PET-OMAD-S+D3(BJ) (machine-learned potential) predicts that orthorhombic CBr3F (tribromofluoromethane) (Pnma) (at 1.5 GPa) (remark: without LO-TO splitting) has a highest zone-center phonon frequency of 1043 cm-1. MACE-MPA-0 (machine-learned potential) predicts that Zn5Se4Te (I4/mmm) (remark: without LO-TO splitting) has a highest zone-center phonon frequency of 170 cm-1. PET-OMat-S (machine-learned potential) predicts that monoclinic BaCa3Zn2N2As2 (Pm) (remark: without LO-TO splitting) has a highest zone-center phonon frequency of 588 cm-1. SevenNet-0 (machine-learned potential) gives monoclinic KSc2NbO6 (C2/m) (remark: without LO-TO splitting) a highest zone-center phonon frequency of 790 cm-1. DFT-HSE06 gives YNiCu (Pmma) (remark: without LO-TO splitting) a highest zone-center phonon frequency of 238 cm-1. rev-vdW-DF2 predicts that cinnabar-type mercury selenide (remark: without LO-TO splitting) has a highest zone-center phonon frequency of 204 cm-1. In the lab, HgSe (F-43m) shows a highest zone-centre phonon of 133 cm⁻¹ (90 K, Raman scattering). MACE-MPA-0 (machine-learned potential) gives monoclinic Co4CuPt3 (Cm) (remark: without LO-TO splitting) a highest zone-center phonon frequency of 257 cm-1. SevenNet-l3i5 (machine-learned potential) gives rhombohedral Ca3BiO6 (R-3) (remark: without LO-TO splitting) a highest zone-center phonon frequency of 549 cm-1. HISS predicts that orthorhombic Nb2Ni (Fmmm) (remark: without LO-TO splitting) has a highest zone-center phonon frequency of 235 cm-1. PET-MAD-S 1.6 (machine-learned potential) predicts that rhombohedral Pt6Al8Si (R-3) (remark: without LO-TO splitting) has a highest zone-center phonon frequency of 373 cm-1. PET-OMat-S (machine-learned potential) predicts that CoCu2 (P-3m1) (remark: without LO-TO splitting) has a highest zone-center phonon frequency of 244 cm-1. PET-MAD-S 1.6 (machine-learned potential) gives tetragonal La2HfRh4Pb3 (P-4m2) (remark: without LO-TO splitting) a highest zone-center phonon frequency of 193 cm-1. DFT-r2SCAN gives tetragonal CaAuP (I-4m2) (remark: without LO-TO splitting) a highest zone-center phonon frequency of 354 cm-1. PET-OMat-S (machine-learned potential) gives orthorhombic CaCuBi (Pnma) (remark: without LO-TO splitting) a highest zone-center phonon frequency of 201 cm-1. r2SCAN+D3(BJ) gives orthorhombic C4H6I2N2Zn (Cmcm) (at 8 GPa) (remark: without LO-TO splitting) a highest zone-center phonon frequency of 3265 cm-1. MACE-MPA-0 (machine-learned potential) predicts that Fe2PtCoNi4 (P4/mmm) (remark: without LO-TO splitting) has a highest zone-center phonon frequency of 257 cm-1.